First-principles data

hexagonal zinc telluride [P6_3mc, hexagonal] was studied in r2SCAN, where its volume equals 28.6 Å³/atom. Measurements on ZnTe (P63mc) find a volume of 27.59 Å³/atom (diffraction).
Within r2SCAN, Sn4Se3Te [Cmmm] (-1.2% biaxial strain in the (010) plane) is found to have a volume of 27.8 Å³/atom.
SnCo5As2 [Immm, orthorhombic] was studied in HSE12s (remark: doubtful), where its volume equals 16.8 Å³/atom.
Y5SbBi4 [I4/m, tetragonal] was studied in MACE-MPA-0 (machine-learned potential), where its volume equals 31.6 Å³/atom.
Within PBEsol, V4Mn5O12 [C2/c] is found to have a volume of 10.7 Å³/atom.
AlGaHgSe3Te [P1, triclinic] was studied in MS0, where its volume equals 27.9 Å³/atom.
Within r2SCAN-L, C15 HfW2 [Fd-3m] is found to have a volume of 18.3 Å³/atom. When HfW2 (Fd-3m) is measured, the volume is 18.08 Å³/atom (diffraction).
Ge2H7N3O2 [P-1, triclinic] was studied in r2SCAN+D3(BJ), where its volume equals 10.6 Å³/atom.
Within PET-MAD-S 1.6 (machine-learned potential), GaW3C2 [P6_3/mmc, hexagonal] (ε_biax = -0.8% in the (0001) plane) is found to have a volume of 12.2 Å³/atom.
Sn4AgAuPd2 [P-3m1, trigonal] was studied in r2SCAN, where its volume equals 21.4 Å³/atom.
Within HSE06, HgSe [P3221] (+1.6% uniaxial strain along [1-100]) is found to have a volume of 29.7 Å³/atom. In experiments on unstrained HgSe (F-43m), the volume is 27.98 Å³/atom (diffraction).
Within rev-vdW-DF2, VMoW2Te8 [P3m1, trigonal] (ε_biax = -0.75% in the (0001) plane) is found to have a volume of 25.1 Å³/atom.
Within PBEsol, zinc-blende tin monocarbide is found to have a volume of 15.9 Å³/atom.
Within PBEsol, AlGaIn2As4 [R3m, rhombohedral] is found to have a volume of 25.5 Å³/atom.
Within r2SCAN+D3(BJ), B2S2O9 [C2, monoclinic] (ε_biax = +1% in the (001) plane) is found to have a volume of 10.6 Å³/atom.
Within HSE06, Ru3Ag2Co2 [Cm, monoclinic] (remark: doubtful: it relaxed to a cell whose proportions differ from the given one's by over 8%) is found to have a volume of 14.6 Å³/atom.